Calculations on the Sr$_{2}$PtIrO$_{6}$ (110) surface (C2/m, no. 12) (outermost layer Pt, subsurface O, from the bulk band edges) with r2SCAN meta-GGA yield a VBM depth below vacuum of 4.72 eV.
With HSE06 hybrid DFT, we obtain for the cotunnite-type lead dibromide (001) surface (Pnma, no. 62) (outermost layer Br, subsurface Pb, from the bulk band edges) a VBM depth below vacuum of 7.00 eV.
Calculations on the AgGaSeS (11-1) surface (Cc, no. 9) (outermost layer Ag, subsurface S, from the bulk band edges) with r2SCAN meta-GGA yield a VBM depth below vacuum of 5.69 eV.
With r2SCAN+U, we obtain for the beta-calcium chromite (001) surface (outermost layer O, subsurface CaO, from the bulk band edges) a VBM depth below vacuum of 5.50 eV.
Calculations on the (100) surface of K2NiZr2F12·6H2O (P21/c) (ending in F over H, from the bulk band edges) with r2SCAN+U yield a VBM depth below vacuum of 7.05 eV.
With HSE06 hybrid DFT, we obtain for the wolframite-type scandium tantalate (010) surface (P2/c, no. 13) (outermost layer 2 O, subsurface Sc, from the bulk band edges) a VBM depth below vacuum of 8.11 eV.
Calculations on a (0001) slab of HfMo$_{2}$O$_{8}$ (hafnium molybdate) (P-3m1, no. 164) (outermost layer O, subsurface Mo, from the bulk band edges) with HSE06 hybrid DFT yield a VBM depth below vacuum of 9.96 eV.
Calculations on the BiRhO$_{3}$ (100) surface (Pnma, no. 62) (outermost layer 2 O, subsurface Bi, from the bulk band edges) with r2SCAN meta-GGA yield a VBM depth below vacuum of 5.10 eV.
With r2SCAN meta-GGA, we obtain for the SnP$_{4}$O$_{11}$ (010) surface (Cmce, no. 64) (outermost layer Sn, subsurface 2 O, from the bulk band edges) a VBM depth below vacuum of 7.07 eV.
Calculations on the SbAs$_{3}$Te$_{6}$ (10-3) surface (P2$_{1}$/m, no. 11) (outermost layer Te, subsurface AsTe, Sb, a half-occupied layer of Te and 2 Te, from the bulk band edges) with HSE06 hybrid DFT yield a VBM depth below vacuum of 4.89 eV.
Calculations on a (110) slab of Rb$_{2}$TeO$_{3}$ (rubidium tellurite) (C2/m, no. 12) (outermost layer O, subsurface Te, Rb and O, from the bulk band edges) with r2SCAN meta-GGA yield a VBM depth below vacuum of 5.25 eV.
With r2SCAN meta-GGA, we obtain for a (101) slab of Zr$_{3}$N$_{4}$ (zirconium(IV) nitride) (Pnma, no. 62) (outermost layer ZrN, subsurface N, from the bulk band edges) a VBM depth below vacuum of 4.75 eV.
With HSE06 hybrid DFT, we obtain for the tetragonal strontium molybdate (101) surface (outermost layer Sr, subsurface O, from the bulk band edges) a VBM depth below vacuum of 6.79 eV.
With r2SCAN+U, we obtain for a (110) slab of ZnCr$_{2}$O$_{4}$ (zinc chromite) (Fd-3m, no. 227) (outermost layer a half-occupied layer of O, subsurface a half-occupied layer of Cr, a half-occupied layer of O and ZnCrO$_{2}$, from the bulk band edges) a VBM depth below vacuum of 6.12 eV.
Calculations on the SmCrS$_{3}$ (001) surface (Pnma, no. 62) (outermost layer S, subsurface Sm, from the bulk band edges) with HSE06 hybrid DFT (remark: 4f levels left out) yield a VBM depth below vacuum of 5.37 eV.
With r2SCAN+rVV10, we obtain for the orthorhombic germanium monosulfide (101) surface (outermost layer a half-occupied layer of Ge, subsurface Ge and S, from the bulk band edges) a VBM depth below vacuum of 5.13 eV. As measured, GeS (orthorhombic (GeS-type, Pnma)) has an ionisation energy of 5.7 eV (photoemission).
Calculations on a (110) slab of CaMoO$_{4}$ (calcium molybdate) (C2/m, no. 12) (outermost layer O, subsurface O and Ca, from the bulk band edges) with r2SCAN meta-GGA yield a VBM depth below vacuum of 7.06 eV.
Calculations on the cristobalite silicon dioxide (100) surface (P4$_{1}$2$_{1}$2, no. 92) (outermost layer O, subsurface Si, from the bulk band edges) with r2SCAN meta-GGA yield a VBM depth below vacuum of 9.37 eV. Experiment gives SiO2 (amorphous) an ionisation energy of 9.4 eV.
With HSE06 hybrid DFT, we obtain for the Ca$_{2}$CuF$_{8}$ (110) surface (C2/m, no. 12) (outermost layer F, subsurface Ca, from the bulk band edges) (remark: The electron affinity lies outside the usual range, so it may be wrong) a VBM depth below vacuum of 8.85 eV.
With r2SCAN meta-GGA, we obtain for the (001) surface of LiCaSb (Pnma) (ending in Ca over Sb, from the bulk band edges) a VBM depth below vacuum of 2.57 eV.
With r2SCAN+rVV10, we obtain for the GeAsP (001) surface (P2$_{1}$, no. 4) (outermost layer As, subsurface P, from the bulk band edges) a VBM depth below vacuum of 5.46 eV.
With r2SCAN+rVV10, we obtain for the Ga$_{2}$TeSe$_{4}$ (100) surface (I4/m, no. 87) (outermost layer 2 Se, subsurface Ga$_{2}$Te, from the bulk band edges) a VBM depth below vacuum of 6.13 eV.
With HSE06 hybrid DFT, we obtain for the AgPS (011) surface (Pnma, no. 62) (outermost layer Ag, subsurface P, from the bulk band edges) a VBM depth below vacuum of 5.46 eV.
With HSE06 hybrid DFT, we obtain for the Mg$_{2}$Ga$_{2}$S$_{5}$ (0001) surface (P-3m1, no. 164) (outermost layer S, subsurface Ga, from the bulk band edges) a VBM depth below vacuum of 6.08 eV.
Calculations on a (112) slab of ScAsO$_{4}$ (scandium arsenate) (Cmcm, no. 63) (outermost layer O, subsurface O, from the bulk band edges) with HSE06 hybrid DFT yield a VBM depth below vacuum of 8.58 eV.
With HSE06 hybrid DFT, we obtain for the Cd$_{2}$TeS (110) surface (I-42d, no. 122) (outermost layer Cd, subsurface TeS, from the bulk band edges) a VBM depth below vacuum of 6.03 eV.
Calculations on the Ga$_{3}$AlSb$_{4}$ (110) surface (P-43m, no. 215) (outermost layer Ga$_{2}$Sb$_{2}$, subsurface GaAlSb$_{2}$, from the bulk band edges) with r2SCAN+rVV10 yield a VBM depth below vacuum of 4.78 eV.
Calculations on the CaV$_{3}$O$_{8}$ (101) surface (C2/m, no. 12) (outermost layer O, subsurface O and 2 O, from the bulk band edges) with HSE06 hybrid DFT yield a VBM depth below vacuum of 7.84 eV.
Calculations on the rock-salt NaCl (110) surface (outermost layer a half-occupied layer of NaCl, subsurface NaCl, from the bulk band edges) with HSE06 hybrid DFT yield a VBM depth below vacuum of 7.59 eV. When NaCl (Fm-3m) is measured, the ionisation energy is 9 eV.
Calculations on the Rb$_{3}$W$_{2}$Cl$_{9}$ (0001) surface (P6$_{3}$/mmc, no. 194) (outermost layer Rb, subsurface 3 Cl, from the bulk band edges) with HSE06 hybrid DFT yield a VBM depth below vacuum of 5.33 eV.
Calculations on the tetragonal perovskite barium titanium oxide (100) surface (outermost layer TiO$_{2}$, subsurface BaO, from the bulk band edges) with r2SCAN meta-GGA yield a VBM depth below vacuum of 6.65 eV.
With r2SCAN meta-GGA, we obtain for the (01-12) surface of Sr3GaRhO6 (R-3c) (ending in half a plane of SrGa over O, from the bulk band edges) a VBM depth below vacuum of 3.60 eV.